Pb2YSbO6 (C2/c): theory against experiment

### Volume
| source | value | notes |
|---|---|---|
| experiment | 14.33 Å³/atom | 300 K, diffraction |
| r2SCAN | 14.46 Å³/atom | calculated |
| r2SCAN+rVV10 | 14.28 Å³/atom | calculated |
| PBE | 14.9 Å³/atom | calculated |
| HSE06 | 14.45 Å³/atom | calculated |